crystal & symmetry & case & theory & remark & highest optical phonon frequency at Γ [1/cm] & measured \\
\hline
wurtzite Si0.5Ge0.5 & - & +2.4% biaxial strain in the (11-20) plane, other dimensions held & GFN1-xTB (tight binding) & without LO-TO splitting & 309 & Si0.5Ge0.5 (diamond-type random alloy, Fd-3m): highest zone-centre phonon 490 cm⁻¹ (film, 300 K, Raman scattering) \\
orthorhombic ordered Mg0.25Zn0.75O & Pmm2 & -2% biaxial strain in the (001) plane & PBEsol & without LO-TO splitting & 560 & - \\
antifluorite Mg2Pb & - & +1.5% biaxial strain in the (001) plane & PBEsol & without LO-TO splitting & 225 & - \\
orthorhombic ScCuOTe & Pmm2 & +1% biaxial strain in the (001) plane & SevenNet-l3i5 (machine-learned potential) & without LO-TO splitting & 328 & - \\
orthorhombic LiCaN & Pnma & -2% biaxial strain in the (001) plane & PBEsol & without LO-TO splitting & 666 & - \\
cubic ordered Sn0.75Si0.25C & P-43m & +1.5% biaxial strain in the (001) plane, other dimensions held & PBEsol & without LO-TO splitting & 662 & - \\
rhombohedral LuGaAl2O6 & R3 & - & MACE-MPA-0 (machine-learned potential) & without LO-TO splitting & 679 & - \\
β1-Ni3Si & - & -1% biaxial strain in the (001) plane & AM05 & without LO-TO splitting & 352 & - \\
Hf2TiNb3N6 & P3m1 & - & PET-OMAD-S (machine-learned potential) & without LO-TO splitting & 598 & - \\
NiAs-type NiBi & - & +2% uniaxial strain along [0001] & PET-OMAD-S (machine-learned potential) & without LO-TO splitting & 192 & - \\
ScInN2 & P4/mmm & - & PBEsol & without LO-TO splitting & 507 & - \\
cubic Ti3SiGe4 & P-43m & - & MACE-MPA-0 (machine-learned potential) & without LO-TO splitting & 226 & - \\